At the GW (G₀W₀@r2SCAN) level, TiCa$_2$O$_4$ (#139) shows a calculated bandgap energy of 4.0 eV.
At the HSE06 level, Sr2CuO2Cl2 (I4/mmm) shows a calculated bandgap energy of 2.7 eV. As measured, it has an optical gap of 2.0 eV (roughly, at the peak of the charge-transfer exciton, at an unstated temperature, from the optical absorption spectrum).
According to HSE06, RbAs$_4$O$_6$I (#191) has a calculated bandgap energy of 3.6 eV.
According to r2SCAN+rVV10, TaSe$_3$ (#59) has a calculated bandgap energy of 0.0 eV. In experiments on TaSe3 (P21/m), the band gap is 0 eV (a metal, no gap).
At the HSE06 level, YAsTe (Pnma) shows a calculated bandgap energy of 0.6 eV.
At the HSE06 level, Cs2BaU2Se7 (I4/mmm) shows a calculated bandgap energy of 1.4 eV.
At the HSE06 level, Rh$_2$Co$_3$Se$_8$ (#12) shows a calculated bandgap energy of 0.0 eV.
At the HSE06 level, GaSi23 (Pm-3n) shows a calculated bandgap energy of 0.0 eV.
At the HSE06 level, Zr$_2$Se$_3$S$_3$ (#6) shows a calculated bandgap energy of 1.3 eV.
According to HSE06, WBa$_3$O$_6$ (#2) has a calculated bandgap energy of 4.3 eV.
At the HSE06 level, Sn$_2$PaBr$_8$ (#12) shows a calculated bandgap energy of 3.0 eV.
According to HSE06, VSiO$_3$ (#15) has a calculated bandgap energy of 3.4 eV.
At the HSE06 level, Ta$_2$Ce$_3$N$_6$ (#139) shows a calculated bandgap energy of 0.0 eV.
According to HSE06, Rb$_3$CsP$_2$O$_7$ (#12) has a calculated bandgap energy of 6.2 eV.
According to HSE06, In$_3$IBr$_2$ (#139) has a calculated bandgap energy of 1.3 eV.
According to HSE06, Np$_2$MnCuO$_8$ (#65) has a calculated bandgap energy of 0.7 eV.
According to HSE06, Ga$_2$Mg$_2$BaN$_4$ (#8) has a calculated bandgap energy of 3.1 eV.
According to HSE06, Bi4Mg2ThBa2 (C2/m) has a calculated bandgap energy of 0.2 eV.
At the HSE06 level, Rb$_2$SiTeSeS (#12) shows a calculated bandgap energy of 3.0 eV.
At the HSE06 level, Ba$_2$Li$_2$SbAs (#187) shows a calculated bandgap energy of 1.3 eV.
According to HSE06, HgZn3S4 (P-43m) has a calculated bandgap energy of 2.4 eV.
According to HSE06, Fe$_3$Li$_3$O$_8$ (#12) has a calculated bandgap energy of 1.5 eV.
According to HSE06, Ba$_3$As$_2$O (#55) has a calculated bandgap energy of 1.1 eV.
According to HSE06, Mn$_3$Ba$_4$O$_{10}$ (#64) has a calculated bandgap energy of 3.6 eV.